| Formula | Space group | System | Functional | Calculated energy gap [eV] | measured |
|---|---|---|---|---|---|
| AlGaO3 | #148 | +2.4% uniaxial strain along [0001] | LDA | 3.5 | AlGaO3 (alloy, R-3c): band gap 6.45 eV (film, XPS energy-loss onset) |